| Formula | Space group | System | lab value | Theory | Remark | Electron affinity [eV] |
|---|---|---|---|---|---|---|
| Hf3S3Te2Se | P31m | sheet, 1 layer | - | PBE+D3(BJ) | - | 4.73 |
| MgAl2H8 (magnesium alanate) | P-3m1, No. 164 | two-dimensional (2D) nanosheet, 1 monolayer | - | DFT (r2SCAN) | - | 2.79 |
| zinc-blende cadmium telluride | - | (110)-oriented surface, 7.0 Å thick film | CdTe (cubic, F-43m): electron affinity = 4.28 eV | DFT (PBE) | - | 3.56 |
| γ-indium monoselenide | - | two-dimensional (2D) nanosheet, 2-layer stack | InSe (layered, R3m): electron affinity = 4.45 eV (few layers) | PBE+D3(BJ) | - | 4.59 |
| SiC2 (silicon dicarbide) | P-3m1, No. 164 | (11-20)-oriented surface, 4.4 Å thick film | - | RPBE | - | 4.46 |
| SiSn | Imm2, No. 44 | (100)-oriented surface, 8.4 Å slab, dangling bonds saturated with H | - | DFT (LDA) | - | 3.42 |
| chalcopyrite silver gallium sulfide | I-42d, No. 122 | (110)-oriented surface, 8.2 Å thick film | - | PBE+D3 | - | 4.22 |
| zinc-blende GaSb | F-43m | (110) surface, 17.6 Å film | electron affinity = 4.06 eV (single crystal, (110) face, photoelectric threshold minus gap) | DFT (LDA) | - | 4.24 |
| cadmium tin sulfide (CdSnS2) | R3m, No. 160 | two-dimensional (2D) nanosheet, 1 monolayer | - | revTPSS | doubtful | 5.27 |
| indium gallium selenide (InGaSe2) | R3m, No. 160 | two-dimensional (2D) nanosheet, 2-layer stack | - | PBE+D3(BJ) | doubtful | 4.67 |
| Mg2AsI | P3m1 | (11-20) surface, 8.2 Å film | - | HSE06@PBE | - | 3.36 |
| SnGeO4 | Cmmm, No. 65 | (010)-oriented surface, 13.1 Å thick film | - | DFT (PBEsol) | - | 6.50 |
| GeBiSbTe4 | R3m | sheet, 1 layer | - | LAK | doubtful | 4.47 |
| 2H-silicon carbide | - | (10-10)-oriented surface, 10.7 Å slab, dangling bonds saturated with H | - | DFT (LDA) | - | 2.24 |
| α-quartz silica | - | (0001)-oriented surface, 12.7 Å thick film | SiO2 (amorphous): electron affinity = 0.9 eV (298 K) | LAK | - | 4.50 |
| alpha-lithium aluminate | - | (11-20)-oriented surface, 4.2 Å thick film | - | DFT (PBE) | - | 2.80 |